α-lithium iridate was studied in BEEF-vdW, where its calculated VBM–CBM gap equals 0.33 eV. Measurements on Li2IrO3 (C2/m) find a band gap of 0.34 eV (optical conductivity onset).
Within HSE06, CsCd₂F₆ in P3̄1m is found to have a calculated VBM–CBM gap of 0.21 eV.